{"compound": "ZrNiAl", "space_group": "P-62m, No. 189", "method": "GGA-PBEsol", "density of states within about 0.2 eV of the Fermi level [states/eV per atom]": 0.536}
{"compound": "Zr4Co7Ge6", "space_group": "Im-3m, No. 229", "method": "GGA-PBE", "volume [Å³ per atom]": 14.4}
{"compound": "InP (indium(III) phosphide)", "method": "GW (G0W0@PBE)", "calculated band gap [eV]": 1.21, "measured": "band gap = 1.35 eV (sphalerite, at Γ)"}
{"compound": "FePd3Cu3Al", "space_group": "P-4m2", "method": "optB86b-vdW", "net magnetic moment [μB per atom]": 0.44}
{"compound": "Ta2O5 (tantala)", "space_group": "Cmmm, No. 65", "system": "(001) in-plane biaxial strain of +1.5%", "method": "GGA-PBE", "longest distance from O to its first shell of neighbours [Å]": 2.264, "strain normal to the (001) plane [%]": -0.162}
{"compound": "Ga3NSe3", "space_group": "P-62m", "method": "vdW-DF-cx", "mean electron effective mass [electron masses]": 0.26}
{"compound": "alpha-PbO2-type magnesium hydride", "system": "(001) in-plane biaxial strain of +1%", "method": "SevenNet-l3i5 (machine-learned potential)", "volume [Å³ per atom]": 10.2, "measured": "unstrained MgH2 (P42/mnm): volume = 10.27 Å³/atom (diffraction)"}
{"compound": "Ba3Ni2MoO9", "space_group": "P63/mmc", "method": "PBE+U", "largest spin moment on one atom [μB]": 1.580}